Simulation summary

r2SCAN gives WCl4 (C2/m) a cohesive energy of 3.66 eV per atom. In the lab, it shows a cohesive energy of 3.76 eV per atom (heats of formation). r²SCANh gives orthorhombic VPbO₃Cl (No. 62) a theoretical direct gap Eg^dir of 3.27 eV. In experiments on it, the band gap is 2.25 eV (powder, diffuse reflectance). rev-vdW-DF2 gives rock-salt NbC (No. 225) a heat of formation of -0.63 eV per atom. In the lab, NbC (Fm-3m) shows a formation enthalpy of -140.7 kJ/mol (298 K). r2SCAN gives orthorhombic PdGd (No. 63) a cohesive energy of 4.91 eV per atom. MS2 predicts that rhombohedral AlPrO₃ (No. 167) has a rigidity modulus μ of the isotropic aggregate of 130 GPa, a Young's modulus (isotropic average) of 322 GPa, an orientation-averaged Poisson's ratio of 0.239, a single-crystal elastic constant C11 of 386 GPa, a single-crystal elastic constant C12 of 133 GPa and a single-crystal elastic constant C13 of 96.6 GPa. r²SCAN+rVV10 gives tetragonal Cu₂CaBa₂Tl₂O₈ (No. 139) a spin moment of copper of 0.42 μ_B. optB86b-vdW gives tetragonal Ga₅Ba₄LiSe₁₂ (No. 114) a lattice parameter a of 13.662 Å and a c-axis lattice parameter of 6.530 Å. As measured, it has a = 13.591, c = 6.515 Å (93 K, diffraction). SCAN predicts that tetragonal Na3SbS4 (P-421c) (remark: without LO-TO splitting) has an ω_max(Γ) of 387 cm⁻¹.